Compound, Space group, Method, Atomic volume [Å^3/atom], measured
2H-NbS₂, -, PBE+D3(BJ), 18.7, -
PtCuAl₃, P3m1, PET-MAD-S 1.6 (machine-learned potential), 15.4, -
bcc Fe, Im-3m, MEAM (force field), 11.7, "volume = 11.77 Å³/atom (300 K, diffraction)"
CoRu2Al3, P-3m1, PET-OMat-S (machine-learned potential), 13.0, -
CdZnTe2, P3m1, PBE+D4, 31.8, -
Ti₂SiGeO₈, Immm, WC, 9.6, -
B4SbP3, P-43m, DFT (r2SCAN), 13.1, -
Cd₂ZnTe₃, Pm, DFT (r2SCAN), 32.9, -
AlGaSb₂, P-4m2, DFT (r2SCAN), 29.2, -
SnSiGeC, R3m, PET-OMAD-S (machine-learned potential), 18.3, -
NaLuO₂, I4₁/amd, DFT-PBE, 12.7, -
Zn₂SeTe, R3m, Stillinger-Weber (force field), 25.6, -